Simulation summary

WC run on ScAs (space group P63/mmc), started as wurtzite (remark: doubtful: it includes the strain energy of another functional's geometry) finished: total energy with respect to the NaCl-type structure = 261.1 meV atom⁻¹
LAK run on NbReP (space group Pnma) (remark: doubtful: it includes the strain energy of another functional's geometry) finished: enthalpy of formation = -0.59 eV per atom
DFT-LDA run on Fe4N (tetrairon nitride) (space group Pm-3m) (remark: doubtful: it includes the strain energy of another functional's geometry) finished: enthalpy of formation = -0.20 eV per atom; vs measured: formation enthalpy = -10.9 kJ/mol (at 298 K)
DFT-LDA run on Ti2Te3 (space group P-31c), under uniaxial strain of -1.6% in the [0001] direction finished: DOS within ~0.4 eV of EF = 0.802 states/eV per atom
GW (G₀W₀@PBE) run on layered hexagonal aluminum nitride finished: theoretical bandgap energy = 4.95 eV; vs measured: AlN (hexagonal, P63mc): band gap = 5.9 eV (293 K)
DFT (r2SCAN) run on K2TeBrF6 (space group Fm-3m), under an applied pressure of 3 GPa finished: DOS within ~0.2 eV of EF = 0.326 states/eV per atom
PBE0 run on ordered MgS0.5Se0.5 (space group R-3m) finished: theoretical bandgap energy = 3.63 eV
DFT-LDA run on SnSi3O8 (space group P3m1) finished: theoretical bandgap energy = 3.15 eV
DFT-LDA run on beta-tridymite silicon dioxide, under uniaxial strain of -2% in the [1-100] direction finished: E_strained − E_unstrained = 3.078 meV atom⁻¹, axial stress under uniaxial loading (tensile positive) = -2.862 GPa
DFT (r2SCAN) run on PbCdS2 (space group P3m1), fixed PbCdSe2 cell finished: average nearest-neighbour interatomic distance = 2.700 Å, average distance from the S site to its first coordination shell = 2.721 Å
DFT-LDA run on ZnTe (space group F-43m) finished: theoretical bandgap energy = 1.29 eV; vs measured: band gap = 2.3 eV (300 K)
DFT (PBE) run on Mg3SSe2 (space group P3m1) finished: enthalpy of formation = -1.30 eV per atom
DFT-LDA run on ZrPtP2Br2 (space group Pm) (remark: doubtful: it includes the strain energy of another functional's geometry) finished: enthalpy of formation = -0.61 eV per atom
DFT (PBE) run on ZrVS4, 2D sheet finished: total magnetic moment per atom = 0.17 μB/atom
optB88-vdW run on stannite-type silver zinc tin sulfide, -1.5% (110) biaxial strain finished: average volume per atom = 23.6 Å³/atom
DFT (r2SCAN) run on Zn (zinc) (space group Fmmm) finished: DOS within ~0.2 eV of EF = 0.224 states/eV per atom
GFN1-xTB (tight binding) run on SnGeSi4N8 (space group Pm), +3% (001) biaxial strain finished: CBM effective mass = 1.31 m₀
DFT (r2SCAN) run on HfTaC2 (space group P4/mmm) finished: DOS within ~0.2 eV of EF = 0.251 states/eV per atom, average Fermi velocity = 8.515 10⁵ m/s
DFT (PBE) run on WReO6 (space group P4/mmm), under an applied pressure of 2.5 GPa finished: relative change in volume ΔV/V0 = -1.031 %
PBEsol+D3(BJ) run on InTe (space group P-6m2) finished: average volume per atom = 32.5 Å³/atom; vs measured: InTe (Fm-3m): volume = 29.22 Å³/atom (diffraction)
DFT (PBE) run on CuPtAsI (space group P3m1) (remark: doubtful) finished: c = 6.743 Å
DFT (PBEsol) run on FeNi3B4 (space group Pm) finished: total DOS at the Fermi energy = 0.427 states/eV per atom, spin polarization P close to the Fermi level = -8.52 %, largest local magnetic moment (spin contribution) = 0.583 Bohr magnetons
optB86b-vdW run on ScGe2GaTe5 (space group P3m1) finished: total DOS at the Fermi energy = 0.434 states/eV per atom
EAM (force field) run on TiCu (space group P-6m2), -2.4% (0001) biaxial strain (remark: doubtful: it relaxed to a cell whose proportions differ from the given one's by over 8%) finished: minimum optical phonon frequency ω_min at the Γ point (imaginary modes negative) = 106.0 1/cm
PBE+rVV10L run on WFeB8 (space group C2/m) (remark: doubtful: it includes the strain energy of another functional's geometry) finished: enthalpy of formation = -0.11 eV per atom
HSE06@PBE run on InGaAl2N4 (space group Pm), +1% (001) biaxial strain finished: theoretical minimum vertical band gap = 2.674 eV
DFT (PBEsol) run on Pd3Pt3GeSi2 (space group P-6), fixed Pd3Ni3GeSi2 cell finished: theoretical bandgap energy = 0.00 eV
DFT (PBE) run on NbVSi2 (space group Pmmm) finished: transverse elastic wave velocity in the polycrystal = 3.659 km/s, Debye temperature from elastic wave velocities = 498.8 K
DFT (PBE) run on Li2NbPO6 (space group R3) finished: bulk modulus = 91 GPa
PET-OMat-S (machine-learned potential) run on MnCr2O4 (manganese chromite) (space group I41md) (remark: doubtful) finished: average volume per atom = 11.4 Å³/atom; vs measured: MnCr2O4 (Fd-3m): volume = 10.72 Å³/atom (diffraction)
DFT (PBEsol) run on Cu2InAlO4 (space group P-6m2) finished: a = 3.069 Å, c = 23.07 Å, mass per unit volume = 5.874 g/cm³, average nearest-neighbour interatomic distance = 1.894 Å, min. Cu–1NN distance = 1.835 Å, maximum distance from Cu to its first-shell neighbors = 1.844 Å
DFT-LDA run on Cd2TeS (space group P-4m2) (remark: doubtful: the gap is so narrow that the bands may be inverted) finished: hole effective mass mh* harmonically averaged over directions = 0.081 m₀